First-principles data

compound; space group; system; theory; remark; result; experiment
ZrSnO4; Pmmm; temperature: 300; HSE06 hybrid DFT; -; "lattice thermal conductivity (LTC) along the highest-LTC direction, HSE06-BTE, 300 K 32.28 W/mK; average lattice thermal conductivity without isotope scattering at room temperature from the Boltzmann transport equation using HSE06 25.79 W/mK; relative weight of the four-phonon channel in the scattering of phonons that carry heat, from HSE06-based Boltzmann transport at room temperature 4.6 %; Λ at κ_cum/κL = 0.5 (HSE06 phonon BTE, 300 K) 50.4 nm; aa component of the lattice thermal conductivity tensor at room temperature (phonon Boltzmann equation, DFT-HSE06) 21.78 W/mK; bb component of the lattice thermal conductivity tensor at room temperature (BTE with HSE06 force constants) 21.17 W/mK"; -
orthorhombic WMn2ZnN4; Pmn21; temperature: 300; HSE06 hybrid DFT; without scattering by spins; "lattice thermal conductivity (LTC) along the highest-LTC direction, HSE06-BTE, 300 K 28.97 W/mK; average lattice thermal conductivity without isotope scattering at room temperature from the Boltzmann transport equation using HSE06 26.71 W/mK; aa component of the lattice thermal conductivity tensor at room temperature (phonon Boltzmann equation, DFT-HSE06) 28.97 W/mK; bb component of the lattice thermal conductivity tensor at room temperature (BTE with HSE06 force constants) 19.99 W/mK; BTE-predicted c-direction phonon thermal conductivity κph at room temperature in HSE06 28.69 W/mK"; -
beta-boric oxide; -; temperature: 300; HSE06 hybrid DFT; -; "lattice thermal conductivity (LTC) along the highest-LTC direction, HSE06-BTE, 300 K 127.32 W/mK; average lattice thermal conductivity without isotope scattering at room temperature from the Boltzmann transport equation using HSE06 123.52 W/mK; relative weight of the four-phonon channel in the scattering of phonons that carry heat, from HSE06-based Boltzmann transport at room temperature 2.4 %; Λ at κ_cum/κL = 0.5 (HSE06 phonon BTE, 300 K) 181.6 nm; aa component of the lattice thermal conductivity tensor at room temperature (phonon Boltzmann equation, DFT-HSE06) 127.32 W/mK; bb component of the lattice thermal conductivity tensor at room temperature (BTE with HSE06 force constants) 108.46 W/mK"; B2O3 (amorphous): thermal conductivity 0.52 W/(m K) (298 K, hot-wire)
tetragonal molybdic oxide (MoO3); I4/m; temperature: 300; HSE06 hybrid DFT; -; "lattice thermal conductivity (LTC) along the highest-LTC direction, HSE06-BTE, 300 K 6.80 W/mK; average lattice thermal conductivity without isotope scattering at room temperature from the Boltzmann transport equation using HSE06 3.58 W/mK; relative weight of the four-phonon channel in the scattering of phonons that carry heat, from HSE06-based Boltzmann transport at room temperature 13.6 %; Λ at κ_cum/κL = 0.5 (HSE06 phonon BTE, 300 K) 9.2 nm; aa component of the lattice thermal conductivity tensor at room temperature (phonon Boltzmann equation, DFT-HSE06) 1.92 W/mK; bb component of the lattice thermal conductivity tensor at room temperature (BTE with HSE06 force constants) 1.92 W/mK"; -
zircon-type tantalum borate; -; temperature: 300; HSE06 hybrid DFT; -; "lattice thermal conductivity (LTC) along the highest-LTC direction, HSE06-BTE, 300 K 55.82 W/mK; average lattice thermal conductivity without isotope scattering at room temperature from the Boltzmann transport equation using HSE06 48.62 W/mK; relative weight of the four-phonon channel in the scattering of phonons that carry heat, from HSE06-based Boltzmann transport at room temperature 2.4 %; Λ at κ_cum/κL = 0.5 (HSE06 phonon BTE, 300 K) 197.6 nm; aa component of the lattice thermal conductivity tensor at room temperature (phonon Boltzmann equation, DFT-HSE06) 44.76 W/mK; bb component of the lattice thermal conductivity tensor at room temperature (BTE with HSE06 force constants) 44.76 W/mK"; -
monoclinic K6NaCaScC6N12; P2/m; -; HSE06 hybrid DFT; -; lattice thermal conductivity (LTC) along the highest-LTC direction, HSE06-BTE, 300 K 1.46 W/mK; -
KNiO2; P-1; temperature: 300; HSE06 hybrid DFT; without scattering by spins; "lattice thermal conductivity (LTC) along the highest-LTC direction, HSE06-BTE, 300 K 10.78 W/mK; average lattice thermal conductivity without isotope scattering at room temperature from the Boltzmann transport equation using HSE06 5.13 W/mK; aa component of the lattice thermal conductivity tensor at room temperature (phonon Boltzmann equation, DFT-HSE06) 2.50 W/mK; bb component of the lattice thermal conductivity tensor at room temperature (BTE with HSE06 force constants) 1.98 W/mK; BTE-predicted c-direction phonon thermal conductivity κph at room temperature in HSE06 10.78 W/mK"; -
orthorhombic NbMg2O2F3; Pmn21; temperature: 300; HSE06 hybrid DFT; -; "lattice thermal conductivity (LTC) along the highest-LTC direction, HSE06-BTE, 300 K 19.27 W/mK; average lattice thermal conductivity without isotope scattering at room temperature from the Boltzmann transport equation using HSE06 10.63 W/mK; relative weight of the four-phonon channel in the scattering of phonons that carry heat, from HSE06-based Boltzmann transport at room temperature 5.9 %; Λ at κ_cum/κL = 0.5 (HSE06 phonon BTE, 300 K) 22.0 nm; aa component of the lattice thermal conductivity tensor at room temperature (phonon Boltzmann equation, DFT-HSE06) 19.27 W/mK; bb component of the lattice thermal conductivity tensor at room temperature (BTE with HSE06 force constants) 2.37 W/mK"; -
3R-CuLaO2; -; temperature: 300; HSE06 hybrid DFT; -; "lattice thermal conductivity (LTC) along the highest-LTC direction, HSE06-BTE, 300 K 25.46 W/mK; average lattice thermal conductivity without isotope scattering at room temperature from the Boltzmann transport equation using HSE06 18.26 W/mK; relative weight of the four-phonon channel in the scattering of phonons that carry heat, from HSE06-based Boltzmann transport at room temperature 11.3 %; Λ at κ_cum/κL = 0.5 (HSE06 phonon BTE, 300 K) 184.6 nm; aa component of the lattice thermal conductivity tensor at room temperature (phonon Boltzmann equation, DFT-HSE06) 14.56 W/mK; bb component of the lattice thermal conductivity tensor at room temperature (BTE with HSE06 force constants) 14.56 W/mK"; -
delafossite copper(I) aluminate; R-3m; temperature: 300; HSE06 hybrid DFT; -; "lattice thermal conductivity (LTC) along the highest-LTC direction, HSE06-BTE, 300 K 77.35 W/mK; average lattice thermal conductivity without isotope scattering at room temperature from the Boltzmann transport equation using HSE06 62.20 W/mK; relative weight of the four-phonon channel in the scattering of phonons that carry heat, from HSE06-based Boltzmann transport at room temperature 8.3 %; Λ at κ_cum/κL = 0.5 (HSE06 phonon BTE, 300 K) 94.1 nm; aa component of the lattice thermal conductivity tensor at room temperature (phonon Boltzmann equation, DFT-HSE06) 53.02 W/mK; bb component of the lattice thermal conductivity tensor at room temperature (BTE with HSE06 force constants) 53.02 W/mK"; thermal conductivity 3.5 W/(m K) (delafossite, 298 K, bulk material)
orthorhombic Al3SiCN3; Pmn21; temperature: 300; HSE06 hybrid DFT; -; "lattice thermal conductivity (LTC) along the highest-LTC direction, HSE06-BTE, 300 K 182.99 W/mK; average lattice thermal conductivity without isotope scattering at room temperature from the Boltzmann transport equation using HSE06 182.38 W/mK; relative weight of the four-phonon channel in the scattering of phonons that carry heat, from HSE06-based Boltzmann transport at room temperature 1.6 %; Λ at κ_cum/κL = 0.5 (HSE06 phonon BTE, 300 K) 283.1 nm; aa component of the lattice thermal conductivity tensor at room temperature (phonon Boltzmann equation, DFT-HSE06) 177.19 W/mK; bb component of the lattice thermal conductivity tensor at room temperature (BTE with HSE06 force constants) 181.58 W/mK"; -
monoclinic CuCsPTe2Se; P21/c; -; HSE06 hybrid DFT; -; lattice thermal conductivity (LTC) along the highest-LTC direction, HSE06-BTE, 300 K 0.77 W/mK; -
rhombohedral ScY3O6; R-3; temperature: 300; HSE06 hybrid DFT; -; "lattice thermal conductivity (LTC) along the highest-LTC direction, HSE06-BTE, 300 K 12.62 W/mK; average lattice thermal conductivity without isotope scattering at room temperature from the Boltzmann transport equation using HSE06 12.22 W/mK; relative weight of the four-phonon channel in the scattering of phonons that carry heat, from HSE06-based Boltzmann transport at room temperature 2.0 %; Λ at κ_cum/κL = 0.5 (HSE06 phonon BTE, 300 K) 93.6 nm; aa component of the lattice thermal conductivity tensor at room temperature (phonon Boltzmann equation, DFT-HSE06) 12.62 W/mK; bb component of the lattice thermal conductivity tensor at room temperature (BTE with HSE06 force constants) 12.62 W/mK"; -
orthorhombic Pd2NiO3; Cccm; temperature: 300; HSE06 hybrid DFT; without scattering by spins; "lattice thermal conductivity (LTC) along the highest-LTC direction, HSE06-BTE, 300 K 45.88 W/mK; average lattice thermal conductivity without isotope scattering at room temperature from the Boltzmann transport equation using HSE06 45.71 W/mK; aa component of the lattice thermal conductivity tensor at room temperature (phonon Boltzmann equation, DFT-HSE06) 45.88 W/mK; bb component of the lattice thermal conductivity tensor at room temperature (BTE with HSE06 force constants) 36.12 W/mK; BTE-predicted c-direction phonon thermal conductivity κph at room temperature in HSE06 45.40 W/mK"; -
orthorhombic PtNa2O2; Immm; temperature: 300; HSE06 hybrid DFT; -; "lattice thermal conductivity (LTC) along the highest-LTC direction, HSE06-BTE, 300 K 48.29 W/mK; average lattice thermal conductivity without isotope scattering at room temperature from the Boltzmann transport equation using HSE06 21.32 W/mK; relative weight of the four-phonon channel in the scattering of phonons that carry heat, from HSE06-based Boltzmann transport at room temperature 13.3 %; Λ at κ_cum/κL = 0.5 (HSE06 phonon BTE, 300 K) 57.3 nm; aa component of the lattice thermal conductivity tensor at room temperature (phonon Boltzmann equation, DFT-HSE06) 8.24 W/mK; bb component of the lattice thermal conductivity tensor at room temperature (BTE with HSE06 force constants) 48.29 W/mK"; -
Si5C2N4; P31m; temperature: 300, grain: 20; HSE06 hybrid DFT; -; "lattice thermal conductivity (LTC) along the highest-LTC direction, HSE06-BTE, 300 K 228.08 W/mK; average lattice thermal conductivity without isotope scattering at room temperature from the Boltzmann transport equation using HSE06 234.22 W/mK; relative weight of the four-phonon channel in the scattering of phonons that carry heat, from HSE06-based Boltzmann transport at room temperature 1.5 %; Λ at κ_cum/κL = 0.5 (HSE06 phonon BTE, 300 K) 852.0 nm; aa component of the lattice thermal conductivity tensor at room temperature (phonon Boltzmann equation, DFT-HSE06) 222.54 W/mK; bb component of the lattice thermal conductivity tensor at room temperature (BTE with HSE06 force constants) 222.54 W/mK"; -
w-BN; P63mc; temperature: 300, grain: 20; HSE06 hybrid DFT; -; "lattice thermal conductivity (LTC) along the highest-LTC direction, HSE06-BTE, 300 K 793.33 W/mK; average lattice thermal conductivity without isotope scattering at room temperature from the Boltzmann transport equation using HSE06 1472.01 W/mK; relative weight of the four-phonon channel in the scattering of phonons that carry heat, from HSE06-based Boltzmann transport at room temperature 0.5 %; Λ at κ_cum/κL = 0.5 (HSE06 phonon BTE, 300 K) 342.6 nm; aa component of the lattice thermal conductivity tensor at room temperature (phonon Boltzmann equation, DFT-HSE06) 793.33 W/mK; bb component of the lattice thermal conductivity tensor at room temperature (BTE with HSE06 force constants) 793.33 W/mK"; BN (h-BN, P63/mmc): thermal conductivity 390 W/(m K) (in the basal plane, 298 K)
MnGeO4; Cmmm; temperature: 300; HSE06 hybrid DFT; without scattering by spins; "lattice thermal conductivity (LTC) along the highest-LTC direction, HSE06-BTE, 300 K 68.35 W/mK; average lattice thermal conductivity without isotope scattering at room temperature from the Boltzmann transport equation using HSE06 49.05 W/mK; aa component of the lattice thermal conductivity tensor at room temperature (phonon Boltzmann equation, DFT-HSE06) 41.03 W/mK; bb component of the lattice thermal conductivity tensor at room temperature (BTE with HSE06 force constants) 32.84 W/mK; BTE-predicted c-direction phonon thermal conductivity κph at room temperature in HSE06 68.35 W/mK"; -
tetragonal ordered InAs0.5P0.5; P-4m2; temperature: 300; HSE06 hybrid DFT; -; "lattice thermal conductivity (LTC) along the highest-LTC direction, HSE06-BTE, 300 K 48.46 W/mK; average lattice thermal conductivity without isotope scattering at room temperature from the Boltzmann transport equation using HSE06 47.58 W/mK; relative weight of the four-phonon channel in the scattering of phonons that carry heat, from HSE06-based Boltzmann transport at room temperature 28.6 %; Λ at κ_cum/κL = 0.5 (HSE06 phonon BTE, 300 K) 1417.4 nm; aa component of the lattice thermal conductivity tensor at room temperature (phonon Boltzmann equation, DFT-HSE06) 48.46 W/mK; bb component of the lattice thermal conductivity tensor at room temperature (BTE with HSE06 force constants) 48.46 W/mK"; -
spinel ZnGa2O4; Fd-3m; temperature: 300; HSE06 hybrid DFT; -; "lattice thermal conductivity (LTC) along the highest-LTC direction, HSE06-BTE, 300 K 23.33 W/mK; average lattice thermal conductivity without isotope scattering at room temperature from the Boltzmann transport equation using HSE06 23.70 W/mK; relative weight of the four-phonon channel in the scattering of phonons that carry heat, from HSE06-based Boltzmann transport at room temperature 4.2 %; Λ at κ_cum/κL = 0.5 (HSE06 phonon BTE, 300 K) 182.2 nm; aa component of the lattice thermal conductivity tensor at room temperature (phonon Boltzmann equation, DFT-HSE06) 23.33 W/mK; bb component of the lattice thermal conductivity tensor at room temperature (BTE with HSE06 force constants) 23.33 W/mK"; thermal conductivity 22.9 W/(m K) (single crystal, 295 K, 2-omega method)
rhombohedral TaAlMg2O6; R3; temperature: 300; HSE06 hybrid DFT; -; "lattice thermal conductivity (LTC) along the highest-LTC direction, HSE06-BTE, 300 K 8.70 W/mK; average lattice thermal conductivity without isotope scattering at room temperature from the Boltzmann transport equation using HSE06 8.63 W/mK; relative weight of the four-phonon channel in the scattering of phonons that carry heat, from HSE06-based Boltzmann transport at room temperature 3.1 %; Λ at κ_cum/κL = 0.5 (HSE06 phonon BTE, 300 K) 70.8 nm; aa component of the lattice thermal conductivity tensor at room temperature (phonon Boltzmann equation, DFT-HSE06) 8.53 W/mK; bb component of the lattice thermal conductivity tensor at room temperature (BTE with HSE06 force constants) 8.53 W/mK"; -
tetragonal ordered MgSe0.5S0.5; P-4m2; temperature: 300; HSE06 hybrid DFT; -; "lattice thermal conductivity (LTC) along the highest-LTC direction, HSE06-BTE, 300 K 21.66 W/mK; average lattice thermal conductivity without isotope scattering at room temperature from the Boltzmann transport equation using HSE06 21.59 W/mK; relative weight of the four-phonon channel in the scattering of phonons that carry heat, from HSE06-based Boltzmann transport at room temperature 10.5 %; Λ at κ_cum/κL = 0.5 (HSE06 phonon BTE, 300 K) 104.0 nm; aa component of the lattice thermal conductivity tensor at room temperature (phonon Boltzmann equation, DFT-HSE06) 21.66 W/mK; bb component of the lattice thermal conductivity tensor at room temperature (BTE with HSE06 force constants) 21.66 W/mK"; -
MgHgSi2As4; I-4; temperature: 300, grain: 50; HSE06 hybrid DFT; -; "lattice thermal conductivity (LTC) along the highest-LTC direction, HSE06-BTE, 300 K 4.65 W/mK; average lattice thermal conductivity without isotope scattering at room temperature from the Boltzmann transport equation using HSE06 4.52 W/mK; relative weight of the four-phonon channel in the scattering of phonons that carry heat, from HSE06-based Boltzmann transport at room temperature 20.3 %; Λ at κ_cum/κL = 0.5 (HSE06 phonon BTE, 300 K) 172.0 nm; aa component of the lattice thermal conductivity tensor at room temperature (phonon Boltzmann equation, DFT-HSE06) 4.65 W/mK; bb component of the lattice thermal conductivity tensor at room temperature (BTE with HSE06 force constants) 4.65 W/mK"; -
zinc-blende yttrium mononitride; -; temperature: 300; HSE06 hybrid DFT; -; "lattice thermal conductivity (LTC) along the highest-LTC direction, HSE06-BTE, 300 K 72.28 W/mK; average lattice thermal conductivity without isotope scattering at room temperature from the Boltzmann transport equation using HSE06 72.29 W/mK; relative weight of the four-phonon channel in the scattering of phonons that carry heat, from HSE06-based Boltzmann transport at room temperature 2.5 %; Λ at κ_cum/κL = 0.5 (HSE06 phonon BTE, 300 K) 99.2 nm; aa component of the lattice thermal conductivity tensor at room temperature (phonon Boltzmann equation, DFT-HSE06) 72.28 W/mK; bb component of the lattice thermal conductivity tensor at room temperature (BTE with HSE06 force constants) 72.28 W/mK"; -
monoclinic Ca2Te7O16; C2; temperature: 300; HSE06 hybrid DFT; -; "lattice thermal conductivity (LTC) along the highest-LTC direction, HSE06-BTE, 300 K 0.84 W/mK; average lattice thermal conductivity without isotope scattering at room temperature from the Boltzmann transport equation using HSE06 0.68 W/mK; relative weight of the four-phonon channel in the scattering of phonons that carry heat, from HSE06-based Boltzmann transport at room temperature 23.2 %; Λ at κ_cum/κL = 0.5 (HSE06 phonon BTE, 300 K) 8.2 nm; aa component of the lattice thermal conductivity tensor at room temperature (phonon Boltzmann equation, DFT-HSE06) 0.67 W/mK; bb component of the lattice thermal conductivity tensor at room temperature (BTE with HSE06 force constants) 0.54 W/mK"; -
orthorhombic Pd3CuO4; Cmmm; temperature: 300; HSE06 hybrid DFT; without scattering by spins; "lattice thermal conductivity (LTC) along the highest-LTC direction, HSE06-BTE, 300 K 99.71 W/mK; average lattice thermal conductivity without isotope scattering at room temperature from the Boltzmann transport equation using HSE06 95.56 W/mK; aa component of the lattice thermal conductivity tensor at room temperature (phonon Boltzmann equation, DFT-HSE06) 77.33 W/mK; bb component of the lattice thermal conductivity tensor at room temperature (BTE with HSE06 force constants) 99.71 W/mK; BTE-predicted c-direction phonon thermal conductivity κph at room temperature in HSE06 81.17 W/mK"; -
Be4SeO7; P63mc; temperature: 300; HSE06 hybrid DFT; -; "lattice thermal conductivity (LTC) along the highest-LTC direction, HSE06-BTE, 300 K 59.45 W/mK; average lattice thermal conductivity without isotope scattering at room temperature from the Boltzmann transport equation using HSE06 58.82 W/mK; relative weight of the four-phonon channel in the scattering of phonons that carry heat, from HSE06-based Boltzmann transport at room temperature 2.2 %; Λ at κ_cum/κL = 0.5 (HSE06 phonon BTE, 300 K) 189.5 nm; aa component of the lattice thermal conductivity tensor at room temperature (phonon Boltzmann equation, DFT-HSE06) 59.45 W/mK; bb component of the lattice thermal conductivity tensor at room temperature (BTE with HSE06 force constants) 59.45 W/mK"; -
cubic Al3Tl2K2Si3O12Cl; P23; temperature: 300; HSE06 hybrid DFT; -; "lattice thermal conductivity (LTC) along the highest-LTC direction, HSE06-BTE, 300 K 1.44 W/mK; average lattice thermal conductivity without isotope scattering at room temperature from the Boltzmann transport equation using HSE06 1.44 W/mK; relative weight of the four-phonon channel in the scattering of phonons that carry heat, from HSE06-based Boltzmann transport at room temperature 11.0 %; Λ at κ_cum/κL = 0.5 (HSE06 phonon BTE, 300 K) 2.7 nm; aa component of the lattice thermal conductivity tensor at room temperature (phonon Boltzmann equation, DFT-HSE06) 1.44 W/mK; bb component of the lattice thermal conductivity tensor at room temperature (BTE with HSE06 force constants) 1.44 W/mK"; -
rhombohedral WAl4Sc2O12; R-3; temperature: 300; HSE06 hybrid DFT; -; "lattice thermal conductivity (LTC) along the highest-LTC direction, HSE06-BTE, 300 K 10.74 W/mK; average lattice thermal conductivity without isotope scattering at room temperature from the Boltzmann transport equation using HSE06 10.59 W/mK; relative weight of the four-phonon channel in the scattering of phonons that carry heat, from HSE06-based Boltzmann transport at room temperature 2.1 %; Λ at κ_cum/κL = 0.5 (HSE06 phonon BTE, 300 K) 73.1 nm; aa component of the lattice thermal conductivity tensor at room temperature (phonon Boltzmann equation, DFT-HSE06) 10.47 W/mK; bb component of the lattice thermal conductivity tensor at room temperature (BTE with HSE06 force constants) 10.47 W/mK"; -
cubic cobalt gallate (CoGa2O4); Fd-3m; temperature: 300; HSE06 hybrid DFT; without scattering by spins; "lattice thermal conductivity (LTC) along the highest-LTC direction, HSE06-BTE, 300 K 24.45 W/mK; average lattice thermal conductivity without isotope scattering at room temperature from the Boltzmann transport equation using HSE06 24.59 W/mK; aa component of the lattice thermal conductivity tensor at room temperature (phonon Boltzmann equation, DFT-HSE06) 24.45 W/mK; bb component of the lattice thermal conductivity tensor at room temperature (BTE with HSE06 force constants) 24.45 W/mK; BTE-predicted c-direction phonon thermal conductivity κph at room temperature in HSE06 24.45 W/mK"; thermal conductivity 13.4 W/(m K) (spinel, single crystal, 298 K)
rhombohedral GaGeSiP; R3m; temperature: 300; HSE06 hybrid DFT; -; "lattice thermal conductivity (LTC) along the highest-LTC direction, HSE06-BTE, 300 K 84.81 W/mK; average lattice thermal conductivity without isotope scattering at room temperature from the Boltzmann transport equation using HSE06 97.26 W/mK; relative weight of the four-phonon channel in the scattering of phonons that carry heat, from HSE06-based Boltzmann transport at room temperature 10.4 %; Λ at κ_cum/κL = 0.5 (HSE06 phonon BTE, 300 K) 585.6 nm; aa component of the lattice thermal conductivity tensor at room temperature (phonon Boltzmann equation, DFT-HSE06) 81.72 W/mK; bb component of the lattice thermal conductivity tensor at room temperature (BTE with HSE06 force constants) 81.72 W/mK"; -
rhombohedral In2Lu2Ba3O9; R3; temperature: 300; HSE06 hybrid DFT; -; "lattice thermal conductivity (LTC) along the highest-LTC direction, HSE06-BTE, 300 K 1.95 W/mK; average lattice thermal conductivity without isotope scattering at room temperature from the Boltzmann transport equation using HSE06 1.85 W/mK; relative weight of the four-phonon channel in the scattering of phonons that carry heat, from HSE06-based Boltzmann transport at room temperature 13.1 %; Λ at κ_cum/κL = 0.5 (HSE06 phonon BTE, 300 K) 27.0 nm; aa component of the lattice thermal conductivity tensor at room temperature (phonon Boltzmann equation, DFT-HSE06) 1.95 W/mK; bb component of the lattice thermal conductivity tensor at room temperature (BTE with HSE06 force constants) 1.95 W/mK"; -